Simulation summary

compound, symmetry, case, functional, volume [Å³/atom], observed
Rb₂PuI₆, P1̄, -, r2SCAN+rVV10, 43.8, -
CsB5O6(OH)4·2H2O, C2/c, -, r2SCAN+rVV10, 10.6, volume 11.28 Å³/atom (diffraction)
GeTaSe4, C2/m, -, r2SCAN+rVV10, 23.4, -
ordered Ba₀.₂₅Sr₀.₇₅TiO₃, I4mm, -, r2SCAN, 12.2, -
AgOs2O2Br6, Cm, -, r2SCAN+rVV10, 22.8, -
CuInₓRh₁₋ₓO₂ (x = 0.233), R3̄m, substitutionally disordered alloy, r2SCAN, 12.1, -
Gd2Ti0.25Sn1.75O7, Fd-3m, random alloy, r2SCAN, 12.9, -
CdₓZn₁₋ₓSe (x = 0.5), P6₃mc, substitutionally disordered alloy, r2SCAN+rVV10, 25.2, -